Computed values

PBE0@PBE gives SnO2 (P63mc) a calculated band gap of 3.8 eV. Experiment gives SnO2 (P42/mnm) a band gap of 3.6 eV (n-type). WC gives ordered Mg0.25Cd0.25Zn0.5S (#156) a calculated band gap of 1.7 eV. PBE+U predicts that TiGeO4 (#31) (at the lattice parameters of SnGeO4) has a calculated band gap of 1.4 eV. PBE0@PBE predicts that WMoS3Te (P3m1) (+3% biaxial strain in the (0001) plane) (remark: doubtful: the step to a band edge, which was taken from another method's bands, may not hold here) has a calculated band gap of 1.1 eV. HSE06 gives ordered Ba0.5Sr0.5ZrO3 (#38) (remark: doubtful: the cells may differ in a second way, such as a distortion that only some of them made, so their differences needn't come from the stated change) a calculated band gap of 4.8 eV. PBE predicts that GeSb2S4 (#160) has a calculated band gap of 0.2 eV. HSE06@PBE predicts that Sn2GeSiO8 (P2/m) (+0.75% biaxial strain in the (001) plane) has a calculated band gap of 2.8 eV. PBE0@PBE predicts that ordered Sn0.5Si0.5O2 (#65) (+0.8% uniaxial strain parallel to [100]) has a calculated band gap of 4.7 eV. LDA predicts that Ta3TiSi8 (#21) (+2.4% [010] uniaxial strain, lateral dimensions fixed) has a calculated band gap of 0.0 eV. HSE06@PBE gives RbLaAsCl (R3m) (-0.5% biaxial strain in the (0001) plane) a calculated band gap of 2.6 eV. HSEsol gives ordered BaZr0.5Ti0.5O3 (#99) ((110) plane strained biaxially by -3%) a calculated band gap of 4.0 eV. In experiments on unstrained BaZr0.5Ti0.5O3 (alloy, Pm-3m), the band gap is 3.3 eV (diffuse reflectance). r²SCAN+rVV10 gives zinc-blende tantalum(III) nitride a calculated band gap of 0.0 eV. Experimentally, TaN (ε, hexagonal B35) has a band gap of 0 eV (a metal, no gap). HSE06@PBE predicts that ordered Cd0.5Zn0.5S0.5Se0.5 (#156) has a calculated band gap of 1.4 eV. Experimentally, Cd0.5Zn0.5S0.5Se0.5 (wurtzite, P63mc) has a band gap of 2.45 eV (film, 300 K, optical transmission). r²SCAN gives CoPtSi2 (Pmc21) (+2.25% shear strain between [100] and [010]) a calculated band gap of 0.0 eV. PBEsol gives C36 TiCo2 (+2% [0001] uniaxial strain, lateral dimensions fixed) a calculated band gap of 0.0 eV. vdW-DF-cx gives Mn2FeNi3 (Pmmm) (-1% uniaxial strain along [100]) a calculated band gap of 0.0 eV. GLLB-SC gives NaI (sodium iodide) (#225) a calculated band gap of 6.7 eV. Experiment gives it a band gap of 5.9 eV (rock salt, mostly low-temperature values). HSE06@PBE predicts that K2ReBr6 (dipotassium hexabromorhenate) (#225) (at the lattice parameters of K2ReCl6) has a calculated band gap of 2.2 eV. GW (G₀W₀@PBE) gives cubic lanthanum aluminium oxide ((111) plane strained biaxially by +4.5%) a calculated band gap of 4.4 eV. When unstrained LaAlO3 (amorphous) is measured, the band gap is 5.6 eV. HSE06 gives Y4Sb2Te3 (P-43m) (on the lattice of Y4As2Te3) a calculated band gap of 0.0 eV. HSE06 predicts that Mg2SiO4 (dimagnesium silicate) (#186) has a calculated band gap of 4.4 eV. Experimentally, Mg2SiO4 (forsterite, Pnma) has a band gap of 8.4 eV (single crystal). LAK predicts that Y2AlN3 (#164) has a calculated band gap of 1.1 eV. GLLB-SC gives NaAgLi2H8N4 (C2) a calculated band gap of 4.5 eV. PW91 gives KLaFeBiO6 (#216) (at the lattice parameters of KLaFeNbO6) a calculated band gap of 0.0 eV.